Calculated properties

We ran DFT (PBE) on ordered PbTe0.5S0.5 in R-3m, No. 166 (biaxially strained by -1.5% in the (0001) plane) and found that its V/N is 30.5 A^3/atom. We ran Buckingham (force field) on O2Ti in Fd-3m, No. 227 (biaxially strained by +0.75% in the (001) plane) and found that its V/N is 25.5 A^3/atom. Measurements on unstrained O2Ti (P42/mnm) find a volume of 10.41 Å³/atom (diffraction). We ran PET-OMAD-S (machine-learned potential) on monoclinic HfO2 in P21/c (+1% uniaxial strain along [010]) and found that its V/N is 11.3 A^3/atom. In the lab, unstrained HfO2 (P21/c) shows a volume of 11.53 Å³/atom (diffraction). When S in P3_221, No. 154 (biaxially strained by -0.75% in the (0001) plane) is calculated with PET-OMAD-S+D3(BJ) (machine-learned potential), the V/N is 20.5 A^3/atom. Experiment gives unstrained S (Fddd) a volume of 25.76 Å³/atom (298 K, diffraction). When B2 CuTi is calculated with DFT (PBEsol), the V/N is 14.0 A^3/atom. In experiments on CuTi (P4/mmm), the volume is 14.08 Å³/atom (diffraction). We ran PET-OMat-S (machine-learned potential) on AgCu2Sb in F-43m, No. 216 and found that its V/N is 16.9 A^3/atom. We ran DFT (PBE) on AgCl2Na in P4/mmm, No. 123 (biaxially strained by +0.8% in the (110) plane) and found that its V/N is 23.0 A^3/atom. When O4SiTi in Cmmm, No. 65 is calculated with PBE+U, the V/N is 9.5 A^3/atom. When O9Pb3Sn2Zr in Pmm2, No. 25 is calculated with DFT (PBEsol), the V/N is 13.9 A^3/atom. When tetragonal BaTiO3 in P4mm (+1% biaxial strain in the (001) plane) is calculated with DFT (PBEsol), the V/N is 12.8 A^3/atom. In experiments on unstrained BaTiO3 (P4mm), the volume is 12.81 Å³/atom (298 K, diffraction). We ran DFT (PBEsol) on MgCdSSe in Pmm2 (-3% biaxial strain in the (001) plane) and found that its V/N is 24.8 A^3/atom. When ZrMo2HfSi4 in Pmm2 (at 4 GPa) is calculated with DFT (PBE), the V/N is 16.0 A^3/atom. We ran PBE+U on cubic perovskite O3PbSn in Pm-3m, No. 221 and found that its V/N is 14.1 A^3/atom. Experiment gives O3PbSn (Fd-3m) a volume of 15.39 Å³/atom (diffraction). We ran MACE-MPA-0 (machine-learned potential) on Au2PdPt in P-6m2, No. 187 and found that its V/N is 16.8 A^3/atom. When C2SiW in R3m, No. 160 (uniaxially strained by +1.5% along [0001]) is calculated with DFT (PBEsol), the V/N is 11.6 A^3/atom. We ran DFT (PBE) on NiPt in R-3m (spins alternating (11-20) planes) and found that its V/N is 13.5 A^3/atom.